Calculated properties

1. Cd2HgSSe2 (I-4m2, no. 119): HSE06 theoretical minimum direct band gap 0.996 eV
2. K2LiScCl6 (I4/m), (100) surface, 10.3 Å film: PBEsol theoretical minimum direct band gap 3.265 eV
3. YMoN3 (Ama2, no. 40), (010) surface plane, 14.4 Å thick layer: r2SCAN+SOC theoretical minimum direct band gap 1.765 eV
4. RbBrF2 (R-3m): PBEsol theoretical minimum direct band gap 2.959 eV
5. NbSe2Br2 (C2/m, no. 12), isolated sheet, 2L: r2SCAN+D3(BJ)-ATM theoretical minimum direct band gap 1.297 eV
6. MgHg3Te4 (R3m, no. 160), (11-20) surface plane, 11.5 Å thick layer: HSEsol theoretical minimum direct band gap 1.297 eV
7. Ba4SiGe (R-3m): OFR2 (remark: doubtful: the gap is so narrow that the bands may be crossed or inverted) theoretical minimum direct band gap 0.070 eV
8. Sn2PtS6 (R-3, no. 148): GW (G0W0 from PBE) theoretical minimum direct band gap 2.693 eV
9. Ga3As2Sb (P31m, no. 157), (10-10) surface plane, 6.2 Å thick layer: HISS theoretical minimum direct band gap 1.912 eV
10. MgLaNO (Pca21, no. 29), (100) surface plane, 11.4 Å thick layer: PBEsol theoretical minimum direct band gap 1.571 eV
11. barium chromate (I41/amd, no. 141), (110) surface plane, 8.3 Å thick layer: HSE06 theoretical minimum direct band gap 4.018 eV [experimental value: bulk BaCrO4 (Pnma): band gap = 2.6 eV]
12. Mg5Se4Te (I-4m2): HSE12s theoretical minimum direct band gap 2.953 eV
13. Po3Bi2 (R-3m, no. 166), isolated sheet, 2L: TASK theoretical minimum direct band gap 0.775 eV
14. 12H-cadmium(II) iodide (P-3m1, no. 164), isolated sheet, 2L: HSE06+D3 theoretical minimum direct band gap 3.568 eV [experimental value: CdI2 (P63mc): smallest direct gap = 3.8 eV (at an unstated temperature, by optical reflectivity, on a single crystal)]
15. Tl5Br4I (C2/m, no. 12), (110) surface plane, 8.9 Å thick layer: HSE06 theoretical minimum direct band gap 3.527 eV
16. LiNbO2 (R3m), (11-20) surface, 8.7 Å film: HISS+SOC theoretical minimum direct band gap 1.214 eV
17. LaY4As5 (C2/m, no. 12), (110) surface plane, 7.8 Å thick layer: HSE06 theoretical minimum direct band gap 0.986 eV
18. RbGaP (C2/m), (010) surface, 4.0 Å film: HSE06 theoretical minimum direct band gap 1.138 eV
19. ScCuOS (P4/nmm): sX-LDA theoretical minimum direct band gap 2.864 eV
20. PbTe2 (Pa-3, no. 205), (001) surface plane, 11.4 Å thick layer: HSE06 theoretical minimum direct band gap 0.957 eV
21. SrCuBiS3 (P21/m, no. 11), (010) surface plane, 3.9 Å thick layer: PBEsol theoretical minimum direct band gap 1.552 eV
22. TiRhAs (F-43m, no. 216): N12-SX theoretical minimum direct band gap 2.476 eV
23. In2Ga2N3As (R3m), (11-20) surface, 8.9 Å film: PBEsol (remark: doubtful: the gap is so narrow that the bands may be crossed or inverted) theoretical minimum direct band gap 0.216 eV
24. BaN3Cl (P21/m), (010) surface, 8.9 Å film: HSE06 theoretical minimum direct band gap 5.435 eV
25. YFBr2 (Immm, no. 71), isolated sheet, 3L: HSEsol theoretical minimum direct band gap 5.016 eV
26. GaAl2As2Sb (Imm2, no. 44), (010) surface plane, 6.2 Å thick layer: HSE06 theoretical minimum direct band gap 1.446 eV
27. SrYSe2F (P4/nmm, no. 129), (100) surface plane, 4.1 Å thick layer: HSE06 theoretical minimum direct band gap 2.899 eV
28. CdAlSbS (R3m, no. 160), (11-20) surface plane, 10.6 Å thick layer: HISS theoretical minimum direct band gap 2.137 eV
29. LiRhS2 (P-3m1, no. 164): PBEsol theoretical minimum direct band gap 0.972 eV
30. CsRbOsO4 (I-4), (100) surface, 13.2 Å film: HSE06 theoretical minimum direct band gap 2.405 eV
31. CuC3NH4I (P-1, no. 2): LDA theoretical minimum direct band gap 1.264 eV
32. low-cristobalite aluminum orthophosphate (C2221, no. 20), (110) surface plane, 10.2 Å thick layer: HSE06@PBE theoretical minimum direct band gap 7.213 eV